{"compound": "Cu5MgO8", "space_group": "I-4m2", "method": "r²SCAN+U", "E_form [eV per atom]": -0.92}
{"compound": "Co8Mn3Ti5Li8Ge8", "space_group": "I-43m", "method": "r2SCAN", "average volume per atom [A^3/atom]": 12.1}
{"compound": "V2FeMn3F12", "space_group": "P-1", "method": "r²SCAN+U", "G [GPa]": 27, "modulus of elasticity [GPa]": 74}
{"compound": "beta-sodium aluminate", "experimental value": "formation enthalpy -1137.3 kJ/mol (298 K)", "method": "r2SCAN", "E_form [eV per atom]": -2.81}
{"compound": "Co8Mn4Ge3P", "space_group": "I4/mmm", "method": "r2SCAN", "average volume per atom [A^3/atom]": 11.3}
{"compound": "NaCaNbSiO6", "space_group": "R3", "method": "HSE06", "calculated electronic band gap [eV]": 4.46}
{"compound": "AlSrSbO4", "space_group": "P21/c", "method": "r2SCAN", "density [g/cm^3]": 4.67, "decomposition energy (negative if stable) [meV per atom]": 75, "cohesive energy Ec [eV per atom]": 5.36}
{"compound": "Fe4GeSi4", "space_group": "P4mm", "method": "r2SCAN", "average volume per atom [A^3/atom]": 11.1}
{"compound": "copper(III) oxide", "space_group": "R-3c", "method": "spin-polarised G0W0@HSE06 (with PBEsol+U's spin-orbit coupling added)", "conduction band edge spin splitting (HSE06+G0W0 with SOC) [eV]": 0.00, "Eg (HSE06+G0W0+SOC) [eV]": 2.26, "separation between the CBM and the lowest empty d state in spin-orbit-corrected one-shot GW starting from HSE06 [eV]": 0.00}
{"compound": "Hg2MgSe3", "space_group": "Imm2", "method": "HSE06", "calculated Eg^dir [eV]": 0.97}
{"compound": "Bi4CaSr3Fr4 (010)", "space_group": "Pm", "method": "r²SCAN+rVV10", "surface energy σ [J m⁻²]": 0.48}
{"compound": "Ti2VSiP5", "space_group": "P21/c", "method": "r²SCAN+rVV10", "density [g/cm^3]": 4.44, "cohesive energy Ec [eV per atom]": 4.95, "DOS at the Fermi level [per eV per atom]": 0.196}
{"compound": "zinc-blende copper(I) bromide", "experimental value": "volume 23.03 Å³/atom (diffraction)", "method": "r2SCAN", "average volume per atom [A^3/atom]": 22.6}
{"compound": "BiSc2O5", "space_group": "P1", "method": "r²SCAN+rVV10", "magnetic moment per atom [μ_B/atom]": 0.00}
{"compound": "GaTaC", "space_group": "Ama2", "method": "r2SCAN", "average volume per atom [A^3/atom]": 13.9}
{"compound": "MgH10CO8", "space_group": "P-1", "method": "a learned potential, on a structure that the potential relaxed and DFT didn't", "volume of the MLFF-optimized structure without DFT optimization [A^3/atom]": 7.86, "E_f (MLIP energy and geometry, not DFT-relaxed) [eV per atom]": -1.397, "MLIP energy above competing phases (MLIP-relaxed structure, no DFT relaxation) [meV per atom]": 24}
{"compound": "CoTi3C4", "space_group": "Cmmm", "system": "double counting: fixed, bands: pbesol, kelvin: 600", "method": "PBEsol+DMFT at 600 K with a fixed double counting", "spectral weight on magnetic ions normalised to the total at the poorer edge of the DMFT energy gap, assigned 0 if there is no gap or a broad band sets it [%]": 0.00}
{"compound": "MoMg2Se3", "space_group": "P-1", "method": "r²SCAN+rVV10", "density [g/cm^3]": 5.06, "decomposition energy (negative if stable) [meV per atom]": 109, "cohesive energy Ec [eV per atom]": 4.02}
{"compound": "Li3Te2", "space_group": "C2", "method": "r2SCAN", "density [g/cm^3]": 3.71, "cohesive energy Ec [eV per atom]": 2.89}
{"compound": "Bi4In3ZnLi", "space_group": "R3m", "method": "r²SCAN+rVV10", "bulk modulus K [GPa]": 39}
{"compound": "gillespite (FeBaSi4O10)", "method": "r²SCAN+U", "E_form [eV per atom]": -3.00}
{"compound": "Sc4Ge4NO2F27", "space_group": "P1", "method": "r²SCAN+rVV10", "E_form [eV per atom]": -3.09}
{"compound": "TiInF4", "space_group": "C2/c", "method": "r²SCAN+U", "average volume per atom [A^3/atom]": 15.2}
{"compound": "VTaTi2N6", "space_group": "P4mm", "system": "NSP calculation", "method": "r2SCAN", "average volume per atom [A^3/atom]": 14.2}